Calculated properties

We ran PBE0@PBE on CdF2 (P42/mnm) (+2.4% biaxial strain in the (001) plane) and found that its theoretical direct band gap is 5.675 eV. In experiments on unstrained CdF2 (Fm-3m), the smallest direct gap is 8.4 eV.